With LAK, we obtain for the scandium nitride ScN [P6_3/mmc, hexagonal] (started as NiAs type) an E − E_rocksalt of 331.9 meV/atom.

Calculations on CdZn3Se4 [R3m] with PBEsol yield a hole effective mass (harmonic mean over directions) of 0.261 m0.

Calculations on C1 Ge3 Sn2 Zr2 [R3m, rhombohedral] with PET-OMat-S (machine-learned potential) yield a mean atomic volume of 25.2 Å3/atom.

With PBEsol, we obtain for LuH3O3 [P63] (+1.5% biaxial strain in the (11-20) plane) a CBM effective mass of 0.46 m0.

Calculations on PtCu [P-6m2] with PBE yield an average Fermi velocity of 7.284 10⁵ m/s and a relative energy E_rel (reference: Cmmm structure) of -47.81 meV/atom.

Calculations on Hf1 O8 Si2 Sn1 [Pmmm, orthorhombic] (on the lattice of SnGeSi2O8) with vdW-DF-cx yield a calculated minimum direct energy gap of 1.788 eV.

Calculations on IrCu2Al6 intermetallic [P2/m, monoclinic] with LDA yield an electronic DOS in a window of about ±0.2 eV centered on the Fermi energy of 0.333 states/eV per atom.

With PBEsol, we obtain for B2 CuZr (+1% uniaxial strain along [110]) a mean atomic volume of 16.8 Å3/atom.

Calculations on L10 PdFe with r2SCAN yield an electronic DOS in a window of about ±0.2 eV centered on the Fermi energy of 0.617 states/eV per atom, an average Fermi velocity of 5.053 10⁵ m/s, a spin polarization near the Fermi level of -59.58 % and a maximum local spin moment of 3.232 μB. In the lab, it shows an ordered moment of 3.01 μB (for Fe, extrapolated from room temperature to 0 K, by neutron diffraction).

Calculations on Ge1 Ni2 Pt2 Si3 [Pm, monoclinic] (-1.6% uniaxial strain along [010]) with PBE (remark: doubtful: the k-mesh, or the interpolation on it, may be too coarse) yield an electronic DOS in a window of about ±0.2 eV centered on the Fermi energy of 0.300 states/eV per atom.

With PBEsol, we obtain for the titanium tantalum oxide TiTaO4 [R-3m, rhombohedral] a mean atomic volume of 9.8 Å3/atom.

With LDA, we obtain for the barium cobalt fluoride BaCoF4 [Cmc2_1, orthorhombic] (+1% biaxial strain in the (001) plane) a magnetic moment of 0.50 μB/atom.